Simulation summary

With GGA-PBE, we obtain for triclinic TaNbRe<sub>2</sub>Si<sub>8</sub> (space group P-1) an E<sub>f</sub> of -0.4 eV per atom.

Calculations on tetragonal CsKNa<sub>2</sub> (space group P4/mmm) with GGA-PBEsol yield a volumetric mass density of 1.535 g cm⁻³, a mean nearest-neighbour distance of 4.148 Å, a lattice parameter a of 4.878 Å, a c-axis lattice parameter of 9.907 Å, a mean bond length at the K site for 8-fold coordination of 4.039 Å and a mean bond length at the Na site for 8-fold coordination of 4.223 Å.

With HSE06@PBE, we obtain for a (001)-oriented surface of monoclinic Na<sub>3</sub>HF<sub>2</sub> (space group C2/m) (12.7 Å slab) a theoretical min. direct gap of 4.731 eV.

Calculations on Ti substituting for Al in BaAlSiH (space group P3m1) (under +0.5% of biaxial strain in the (0001) plane (on the ordered crystal's own axes), 1 in 9) with LAK yield a theoretical widest band gap in the vicinity of the Fermi level of 1.060 eV and a theoretical electronic gap between occupied and empty levels of 0.000 eV.

Calculations on MnFe3Ni12 (space group P4/mmm) with r²SCAN yield a density of states N(E) averaged over approximately E<sub>F</sub> ± 0.4 eV of 0.528 states/eV per atom, a DOS spin polarization near E<sub>F</sub> of -45.33 % and a largest local spin magnetic moment μ<sub>spin</sub> of 3.521 μB.

With r²SCAN, we obtain for a (11-20)-oriented surface of rhombohedral Al<sub>2</sub>PAs (space group R3m) (15.8 Å slab) (remark: doubtful: it includes the strain energy of another functional's geometry) a γ<sub>surf</sub> of 0.9 J/m2.

With PBE+D3(BJ), we obtain for a two-dimensional crystal of monoclinic WMoS<sub>4</sub> (space group Cm) (1-layer slab) an electron affinity of 4.0 eV.

With LDA, we obtain for a neutral Mg<sub>i</sub> center in wurtzite magnesium telluride (space group P6<sub>3</sub>mc) (supercell of 36 atoms) a theoretical widest band gap in the vicinity of the Fermi level of 1.445 eV and a theoretical electronic gap between occupied and empty levels of 0.000 eV. In the lab, undoped MgTe (β, wurtzite, P63mc) shows a band gap of 3.49 eV (direct).

Calculations on a neutral V<sub>Hf</sub> center in trigonal HfZr<sub>2</sub>CN<sub>2</sub> (space group P3m1) (supercell of 24 atoms) with r²SCAN yield an average nearest-neighbor outward relaxation at the defect site of 0.120 Å and a largest host-atom relaxation distance of 0.150 Å.

Calculations on a two-dimensional crystal of tin disulfide (SnS<sub>2</sub>) with PBEsol+D3(BJ) yield an ionization potential of 6.7 eV.

With HSEsol, we obtain for a two-dimensional crystal of Al<sub>2</sub>SeS an ionization potential of 6.6 eV.

Calculations on a W<sub>Ti</sub> center in anti-CdI2-type dititanium oxide (12.5% W-doped) with GGA-PBE yield a density of states N(E) averaged over approximately E<sub>F</sub> ± 0.4 eV of 0.533 states/eV per atom.

Calculations on TiO2(B) (space group C2/m) with revPBE yield a V/N of 12 Å³/atom. Measurements on TiO2 (P42/mnm) find a volume of 10.39 Å³/atom (diffraction).

With PBE0@PBE, we obtain for a film, in (0001) orientation, of indium oxide (In<sub>2</sub>O<sub>3</sub>) (~10 Å thick, outermost In replaced by Y) a theoretical bandgap energy of 3.9 eV.

With HSE03, we obtain for rhombohedral Al<sub>5</sub>P<sub>2</sub>As<sub>3</sub> (space group R3m) a theoretical widest band gap in the vicinity of the Fermi level of 1.876 eV and a theoretical electronic gap between occupied and empty levels of 1.876 eV.

With r²SCAN, we obtain for a neutral V<sub>Sb</sub> center (site 3 of 5) in triclinic Ga<sub>6</sub>PSb<sub>5</sub> (space group P1) (24-atom supercell, elemental reference states) (remark: doubtful: it includes the strain energy of another functional's geometry) a formation energy E<sub>f</sub> of 2.5 eV.